Computed values

AlInMgO4 (R3m), +2% [1-100] uniaxial strain | SevenNet-0 (machine-learned potential) | energy relative to the unstrained cell: 2.131 meV/atom | uniaxial stress, positive in tension: 2.989 GPa
γ′-Co3Ti | PW91 | density of states within about 0.2 eV of the Fermi level: 1.333 states/eV per atom | mean Fermi velocity: 2.315 10⁵ m/s | spin polarisation near the Fermi level: -40.02 % | largest spin moment on one atom: 0.924 μB
brookite TiO2 (Pbca), under biaxial strain of +3% in the (100) plane | r2SCAN meta-GGA | volume: 11 Å³/atom [experiment: unstrained TiO2 (Pbca): volume = 10.72 Å³/atom (diffraction)]
Bi3SbTe6 (Pm), under biaxial strain of +3% in the (001) plane | PBE+D3(BJ) | volume: 34 Å³/atom
L10 FeNi, under biaxial strain of +3% in the (100) plane | SevenNet-l3i5 (machine-learned potential) | energy relative to the unstrained cell: 22.90 meV/atom | mean in-plane stress, positive in tension: 10.77 GPa
rock-salt LaSe (Fm-3m) | DFT-LDA | elastic constant C44: 15.99 GPa | Poisson's ratio (Hill average): 0.312 | longitudinal speed of sound in a polycrystal: 4.404 km/s | transverse speed of sound in a polycrystal: 2.301 km/s | elastic Debye temperature: 256.4 K [experiment: Debye temperature = 231 K (NaCl type, calorimetric, from specific heat at helium temperatures)]
Pt7Si4 (Imm2), under an applied pressure of 4 GPa | GGA-PBEsol | density of states within about 0.4 eV of the Fermi level: 0.317 states/eV per atom
fluorite-type Al2Pt, +2% (001) biaxial strain, out-of-plane dimension fixed | GGA-PBEsol | density of states within about 0.2 eV of the Fermi level: 0.403 states/eV per atom | mean Fermi velocity: 9.754 10⁵ m/s | energy relative to the unstrained cell: 12.26 meV/atom | mean in-plane stress, positive in tension: 5.525 GPa
Sr2PH (P3m1) | PET-OMat-S (machine-learned potential) | formation energy: -0.8 eV/atom
Hg2PBr (R3m) | GGA-PBE | volume: 32 Å³/atom
Hf2P (P-62m), under biaxial strain of -3% in the (0001) plane | MACE-MPA-0 (machine-learned potential) | energy relative to the unstrained cell: 30.08 meV/atom | mean in-plane stress, positive in tension: -9.474 GPa
Bi2Mg2Ca (P-3m1) | r2SCAN meta-GGA (remark: doubtful) | electron effective mass: 0.07 m_e
Mo3WS8 (Imm2), +1% biaxial strain in the (010) plane | GFN1-xTB (tight binding) (remark: doubtful: it relaxed to a cell whose proportions differ from the given one's by over 8%) | volume: 18 Å³/atom
PtVTe4 (P2/m) | revPBE | magnetic moment: 0.3 μB/atom
NbHfCN (R3m) | revPBE | density of states within about 0.2 eV of the Fermi level: 0.307 states/eV per atom
Pd3PbTe4 (Pmmm) | MACE-MPA-0 (machine-learned potential) (remark: doubtful: it relaxed to a cell whose proportions differ from the given one's by over 8%) | bulk modulus: 47 GPa
A15 AlV3 | GGA-PBEsol (remark: doubtful) | magnetic moment: 0.1 μB/atom
CuPt-ordered In0.5Ga0.5As | GGA-PBE (remark: without LO-TO splitting) | highest zone-center phonon: 235 cm-1
Ga2YLaO6 (P3m1) | GGA-PBEsol | formation energy: -2.4 eV/atom
AuCuSn2 (P-3m1), +3% biaxial strain in the (0001) plane | MACE-MPA-0 (machine-learned potential) | energy relative to the unstrained cell: 12.84 meV/atom | mean in-plane stress, positive in tension: 3.103 GPa
Bi2CoHf6 (P-62m) | GGA-PBE | theoretical band gap: 0.0 eV
GeO2 (C2221) | HSEsol | theoretical smallest direct gap: 5.132 eV [experiment: GeO2 (rutile, P42/mnm): optical gap = 5.35 eV (direct-allowed transition)]
WZrN2 (P4/mmm), under an applied pressure of 3 GPa | GGA-PBE | volume: 11 Å³/atom
Hf3NbFe8 (P3m1) | GGA-PBE | volume: 14 Å³/atom